{"formula": "HfZrGe2O8", "sg": "I-4", "xc": "AM05", "me* [m_e]": 0.78}
{"formula": "Se1 Sn2 Te1", "sg": "No. 166", "case": "ε_[1-100] = +4.5%, uniaxial", "xc": "LDA", "mean atomic volume [Å^3/atom]": 28}
{"formula": "4H-ZnSe", "sg": "P63mc", "xc": "GGA-PBEsol", "remark": "without LO-TO splitting", "maximum zone-center phonon frequency (no LO-TO splitting) [cm⁻¹]": 237, "lab value": "ZnSe (zinc blende, F-43m): highest zone-centre phonon = 205 cm⁻¹ (powder, 300 K, Raman scattering)"}
{"formula": "C1 Ge1 Si1 Sn1", "sg": "No. 156", "xc": "GGA-PBE", "unit cell dimension a [Å]": 3.766, "c lattice constant [Å]": 12.40, "density [g/cm3]": 5.046, "average nearest-neighbour interatomic distance [Å]": 2.196}
{"formula": "Ga4 In1 P5", "sg": "No. 82", "case": "at the lattice parameters of InGa4As5", "xc": "GGA-PBE", "hole effective mass (harmonic mean over directions) [m_e]": 0.129}
{"formula": "Hf2ZrMoO8", "sg": "Amm2", "xc": "PET-OMat-S (machine-learned potential)", "bulk modulus K [GPa]": 175}
{"formula": "Hf1 O6 Ru1 Sn2", "sg": "No. 123", "xc": "RPBE", "mean density of states in a window of roughly ±0.2 eV centred on EF [states/eV per atom]": 0.347, "spin polarization near the Fermi level [%]": -33.83, "highest spin moment of any atom [Bohr magnetons]": 1.188}
{"formula": "Al1 Ga1 Sb3 Tl1", "sg": "No. 156", "xc": "PET-MAD-S 1.6 (machine-learned potential)", "mean atomic volume [Å^3/atom]": 32}
{"formula": "Bi1 O6 Pb2 V1", "sg": "No. 123", "xc": "r²SCAN", "remark": "not the ground state", "net magnetic moment μ [μB/atom]": 0.1}
{"formula": "C1 Hf1 Ti1 W1", "sg": "No. 160", "xc": "GGA-PBEsol", "mean density of states in a window of roughly ±0.2 eV centred on EF [states/eV per atom]": 1.212, "⟨vF⟩ [10⁵ m/s]": 2.026, "spin polarization near the Fermi level [%]": -7.13, "highest spin moment of any atom [Bohr magnetons]": 0.238}
{"formula": "theta-TaN", "sg": "P-6m2", "xc": "GGA-PBE", "mean atomic volume [Å^3/atom]": 11, "lab value": "volume = 10.78 Å³/atom (diffraction)"}
{"formula": "In2 S1 Se1", "sg": "No. 187", "case": "(0001) in-plane biaxial strain of -1%", "xc": "r2SCAN+D3(BJ)", "out-of-plane strain ε⊥ for the (0001) orientation [%]": 0.697}
{"formula": "In3PAs2", "sg": "I-4m2", "case": "+3% biaxial strain in the (001) plane, other dimensions held", "xc": "GGA-PBEsol", "lowest zone-center optical phonon frequency (negative if imaginary) [cm⁻¹]": 52.10}
{"formula": "NbMo", "sg": "Cmmm", "xc": "r²SCAN", "density [g/cm3]": 9.398, "average nearest-neighbour interatomic distance [Å]": 2.770, "unit cell dimension a [Å]": 3.224, "unit-cell parameter b [Å]": 4.595, "c lattice constant [Å]": 4.505, "minimum Mo–neighbor distance d_min [Å]": 2.770}
{"formula": "B2 Ta1 Zr1", "sg": "No. 123", "xc": "GGA-PBEsol", "mean density of states in a window of roughly ±0.2 eV centred on EF [states/eV per atom]": 0.315, "⟨vF⟩ [10⁵ m/s]": 7.681}
{"formula": "zincblende boron nitride", "xc": "HSE", "calculated minimum direct band gap [eV]": 10.45, "lab value": "BN (hexagonal (layered), P63/mmc): smallest direct gap = 6.42 eV (film, 300 K, photocurrent excitation spectroscopy)"}
{"formula": "lithium aluminum disulfide", "sg": "No. 156", "xc": "mBJ", "me* [m_e]": 0.34}
{"formula": "IrCo3Si8", "sg": "Cmmm", "xc": "LDA", "calculated energy band gap [eV]": 0.0}
{"formula": "Cd1 O4 Sn2 Zn1", "sg": "No. 107", "xc": "PBE+D3", "hole effective mass (harmonic mean over directions) [m_e]": 0.974}
{"formula": "spinel nickel chromite", "sg": "No. 227", "xc": "optB88-vdW", "net magnetic moment μ [μB/atom]": 0.6, "lab value": "saturation moment per atom = 0.043 μB (spinel)"}
{"formula": "Fe8Co7Ni", "sg": "P4/mmm", "case": "-1% biaxial strain in the (001) plane", "xc": "r2SCAN+rVV10", "net magnetic moment μ [μB/atom]": 2.3}
{"formula": "YPbPS", "sg": "P4/mmm", "case": "-4.5% biaxial strain in the (001) plane", "xc": "GGA-PBE", "lowest zone-center optical phonon frequency (negative if imaginary) [cm⁻¹]": 61.06}
{"formula": "TiWCu4", "sg": "F-43m", "xc": "PET-OMat-S (machine-learned potential)", "lowest zone-center optical phonon frequency (negative if imaginary) [cm⁻¹]": 96.10}
{"formula": "Ge1 Si1", "sg": "No. 12", "case": "(100) in-plane biaxial strain of +1.5%", "xc": "PET-OMat-S (machine-learned potential)", "energy relative to the unstrained structure [meV/atom]": 5.129, "half-trace of the in-plane stress tensor (compression negative) [GPa]": 2.432}